First-principles data

| formula | symmetry | system | experiment | method | remark | result |
|---|---|---|---|---|---|---|
| t-HfO2 | - | neutral native hafnium interstitial, +3% biaxial strain in the (001) plane, 24-atom supercell | undoped HfO2 (phase not stated): band gap 5.8 eV (approximate value) | PBE | - | calculated largest spacing between adjacent energy levels near the Fermi level 2.482 eV; calculated energy gap between occupied and unoccupied states 0.832 eV |
| BP | - | Si substituting for B in a sheet, 1 in 16 | - | optB86b-vdW | doubtful | calculated largest spacing between adjacent energy levels near the Fermi level 0.386 eV |
| Hf2 N2 S1 | Immm | neutral native nitrogen interstitial, 25 atoms per supercell | - | PBE0@PBE | doubtful | calculated largest spacing between adjacent energy levels near the Fermi level 1.990 eV |
| wurtzite ZnSe | P63mc | neutral selenium vacancy defect, 36 atoms per supercell | undoped ZnSe (wurtzite, P63mc): band gap 2.8 eV (0 K, direct) | vdW-DF | - | calculated largest spacing between adjacent energy levels near the Fermi level 1.860 eV; calculated energy gap between occupied and unoccupied states 1.860 eV |
| ordered Mg0.25Zn0.75O | P-43m | neutral zinc vacancy defect, 32 atoms per supercell | Mg0.25Zn0.75O (alloy, P63mc): band gap 3.83 eV (film, optical absorption) | LDA | - | calculated largest spacing between adjacent energy levels near the Fermi level 1.486 eV; calculated energy gap between occupied and unoccupied states 0.000 eV |
| Ba2 La1 O6 Ta1 | R-3 | neutral lithium interstitial defect, 30 atoms per supercell | - | PBEsol | - | calculated largest spacing between adjacent energy levels near the Fermi level 3.699 eV; calculated energy gap between occupied and unoccupied states 0.000 eV |
| β-InSe | - | antimony incorporated on the selenium sublattice, on 1 of 16 sublattice sites | InSe (P63/mmc): band gap 1.34 eV (as the energy of the lowest free exciton, at 17 K, by optical absorption, on a single crystal) | B3LYP | - | calculated largest spacing between adjacent energy levels near the Fermi level 0.625 eV; calculated energy gap between occupied and unoccupied states 0.000 eV |
| FeBr3 | R-3 | under -2.4% of biaxial strain in the (0001) plane | unstrained FeBr3 (R-3): ordered moment 4.9 μB (single crystal, for Fe, 4.8 K, single-crystal neutron diffraction) | HSE06 | - | calculated largest spacing between adjacent energy levels near the Fermi level 2.262 eV; calculated energy gap between occupied and unoccupied states 2.262 eV; maximum local spin moment 3.998 μB |
| Ga1 In1 Mg1 O4 | R3m | - | - | HSE06@PBE | - | calculated largest spacing between adjacent energy levels near the Fermi level 3.844 eV; calculated energy gap between occupied and unoccupied states 3.844 eV |
| double perovskite Sr2NiMoO6 | I4/m | - | Sr2NiMoO6 (I4/m): band gap 2.1 eV (nanostructure, optical absorption) | PBEsol | - | calculated largest spacing between adjacent energy levels near the Fermi level 0.478 eV; calculated energy gap between occupied and unoccupied states 0.478 eV |
| Al1 N4 Sc2 Y1 | R3m | neutral oxygen interstitial defect, 32 atoms per supercell | - | HSE06 | - | calculated largest spacing between adjacent energy levels near the Fermi level 1.177 eV; calculated energy gap between occupied and unoccupied states 1.177 eV |
| Bi3 Sb1 Se3 Te3 | - | arsenic incorporated on the selenium sublattice (next to 3 Bi) in a sheet, on 1 of 6 sublattice sites | - | r2SCAN | doubtful: the moment doesn't fit the electron count, so bands are partly filled on this k-mesh | calculated largest spacing between adjacent energy levels near the Fermi level 0.832 eV; calculated energy gap between occupied and unoccupied states 0.000 eV |